According to hybrid DFT (HSE06), ScGaO$_{3}$ (No. 8) has a calculated E$_{g}$ of 4.67 eV.

In experiments on Cu3N (Pm-3m), the smallest direct gap is 2.15 eV (film, direct, activated reactive evaporation). At the DFT (PBE) level, tricopper nitride (Cu$_{3}$N) (No. 221) (ε_[001] = -2.4%, uniaxial) (remark: doubtful: the gap is so narrow that the bands may be crossed or inverted) shows a calculated lowest direct band-gap energy E$_{dir}$ of 0.561 eV.

According to PBE+D3(BJ), Ga2S2Se (P-3m1) has a DOS within ~0.2 eV of E$_{F}$ of 0.388 states/eV per atom.

At the revPBE level, In2O (Pn-3m) shows a mean atomic volume of 23.5 Å³/atom.

According to DFT (PBE), BaSnZr2O6 (P4/mmm) has a mean atomic volume of 14.9 Å³/atom.

According to DFT (PBEsol), ordered Zr$_{0.75}$Hf$_{0.25}$O$_{2}$ (No. 25) (ε_[100] = -0.75%, uniaxial) has a CBM effective mass of 0.79 m₀.

In the lab, unstrained Ba3Al2Si2 (Immm) shows a volume of 29.86 Å³/atom (diffraction). According to DFT (PBEsol), Ba3Al2Si2 (Immm) (+1% biaxial strain in the (001) plane) has a mean atomic volume of 30.8 Å³/atom.

According to MACE-MPA-0 (machine-learned potential), SbTaN$_{2}$O (No. 69) has a mean atomic volume of 13.2 Å³/atom.

At the PET-OMat-S (machine-learned potential) level, ZrSn$_{2}$PtSe$_{8}$ (No. 12) (+1.5% shear deformation between [001] and [010]) shows a strain-induced change in total energy of 0.230 meV atom⁻¹ and a shearing stress of 0.192 GPa.

At the DFT (LDA) level, ordered InGa$_{0.5}$Al$_{0.5}$O$_{3}$ (No. 8) (biaxially strained by -3.6% in the (100) plane) shows a calculated lowest direct band-gap energy E$_{dir}$ of 1.912 eV.

According to BLYP, TiGeSi (No. 15) (+1.6% biaxial strain in (001), no Poisson relaxation) has a DOS within ~0.2 eV of E$_{F}$ of 0.388 states/eV per atom, a strain-induced change in total energy of 5.034 meV atom⁻¹ and a ⟨σ$_{∥}$⟩ (tension positive) of 2.903 GPa.

According to PET-OMat-S (machine-learned potential), TiTaSi$_{4}$ (No. 11) (ordered P21/m structure with 67% unlike-atom pairs) has a mean atomic volume of 14.7 Å³/atom.

At the PBE+D3(BJ) level, B4N3P (P-6m2) shows a cell length a of 2.720 Å, a lattice parameter c of 13.38 Å, a density of 2.250 g/cm³ and a mean nearest-neighbor separation of 1.571 Å.

According to MACE-MPA-0 (machine-learned potential), Ni$_{2}$CoPtAl$_{4}$ (No. 123) has a heat of formation of -0.72 eV per atom.

According to DFT (r2SCAN), Cd$_{4}$P$_{2}$Se (No. 187) (keeping the Cd$_{4}$As$_{2}$Se lattice) has a DOS within ~0.2 eV of E$_{F}$ of 0.056 states/eV per atom.

According to DFT (r2SCAN), Tl$_{2}$InSbS$_{4}$ (No. 112) (remark: doubtful: it includes the strain energy of another functional's geometry) has an energy per atom referenced to the I$\bar{4}$2m atomic arrangement of 0.037 meV atom⁻¹.

According to DFT (r2SCAN), Au$_{4}$Co$_{2}$Pd$_{3}$Sb$_{3}$ (No. 156) has a net magnetic moment μ of 0.33 μB per atom.

At the DFT (PBEsol) level, Ru$_{3}$Pt (No. 221) shows a mean atomic volume of 13.7 Å³/atom.

At the PBE0@PBE level, aluminium monoxycarbide (Al$_{2}$CO) (No. 187) (P = 3 GPa) shows a calculated lowest direct band-gap energy E$_{dir}$ of 3.727 eV.

At the DFT (PBEsol) level, a freestanding sheet of stannous selenide (SnSe) shows a calculated lowest direct band-gap energy E$_{dir}$ of 0.720 eV.

Experimentally, unstrained LaYS3 (P21/m) has a band gap of 2.0 eV (at an unstated temperature). According to GW (G₀W₀@PBE), lanthanum yttrium sulfide (LaYS$_{3}$) (No. 156) (ε_[11$\bar{2}$0] = -0.5%, uniaxial) has a calculated lowest direct band-gap energy E$_{dir}$ of 3.088 eV.

At the DFT (PBEsol) level, PtCoB$_{2}$ (No. 31) (keeping the FeCoB$_{2}$ lattice) shows a mean nearest-neighbor separation of 1.910 Å and an average nearest-neighbor distance at the 7-coordinate Pt site of 2.222 Å.

At the Stillinger-Weber (force field) level, ordered CdS$_{0.375}$Te$_{0.625}$ (No. 156) (ε_[0001] = +1%, uniaxial) shows a mean atomic volume of 30.5 Å³/atom.

When MnCoO3 (R-3) is measured, the saturation moment per atom is 0.14 μB (ilmenite, approximate, per formula unit). At the DFT (PBE) level, MnCoO$_{3}$ (No. 148) shows a net magnetic moment μ of 0.00 μB per atom.

According to rSCAN, CuAlSiSe4 (I-4) (-1.5% biaxial strain in the (001) plane) has a calculated lowest direct band-gap energy E$_{dir}$ of 2.105 eV.

At the DFT (r2SCAN) level, Ti2VWSi8 (C222) shows a mean atomic volume of 13.4 Å³/atom.

Experimentally, Ni (Fm-3m) has a volume of 10.94 Å³/atom (diffraction). According to DFT (LDA), nickel (Ni) (No. 225) (ferromagnetic) has a mean atomic volume of 10.0 Å³/atom.

Experiment gives unstrained MgGeO3 (Pbca) an optical gap of 5.68 eV (polycrystal, 295 K, diffuse reflectance). According to HSE06@PBE, ilmenite-type MgGeO3 (R-3) (+1.5% uniaxial strain along [11-20]) has a calculated E$_{g}$ of 5.93 eV.

According to DFT (PBE), CoNiGeSi (No. 6) (ε_[100] = -0.8%, uniaxial) has a longest Si bond length in the first coordination shell of 2.737 Å and an average lateral strain of 0.385 %.

According to DFT (LDA), NaIO2H2 (Cmcm) (on the lattice of NaIO2F2) has a CBM effective mass of 0.70 m₀.

At the DFT (r2SCAN) level, TlLiTi$_{4}$O$_{8}$ (No. 216) (remark: doubtful: it includes the strain energy of another functional's geometry) shows a heat of formation of -2.75 eV per atom.

At the DFT (PBE) level, a freestanding sheet of hafnium(IV) sulfide (HfS$_{2}$) shows an ionisation energy of 6.42 eV.